[GGA-PBE] CdZn₃S₄ (P3m1), [0001], [112̄0] shear strain component = +6.75%: mean distance to the nearest neighbour = 2.376 Å, shortest distance from Zn to its first shell of neighbours = 2.352 Å, longest distance from Zn to its first shell of neighbours = 2.406 Å
[PBEsol0] CdMnSe₂ (Cm), +1.6% isotropic strain within the (010) plane: computed band gap = 2.73 eV
[GGA-PBEsol] otavite (CdCO3) (R-3c), +1.5% biaxial strain in the (0001) plane: volume = 11.6 Å³ per atom; vs observed: unstrained CdCO3 (R-3c): volume = 11.39 Å³/atom (diffraction)
[EAM (force field)] NiCu₇ (Cmmm): shear modulus (Hill average) = 54.30 GPa, Young's modulus (Hill average) = 143.8 GPa
[MACE-MPA-0 (machine-learned potential)] Ga₂B₂PSb₃ (R3m): formation energy = 0.13 eV per atom
[PBE+D3(BJ)] SnBi2Sb2Te7 (P-3m1), at 1.5 GPa (remark: without LO-TO splitting): highest zone-center phonon = 169 cm⁻¹
[GGA-PBE] Co₃Zn₂ (R3̄m), treated as non-magnetic: density of states within about 0.4 eV of the Fermi level = 1.563 states/eV per atom
[GGA-PBEsol] LiNa2CuSe2 (P-6m2), -1% biaxial strain in the (0001) plane: lowest optical phonon at the zone centre (negative if imaginary) = 59.93 cm⁻¹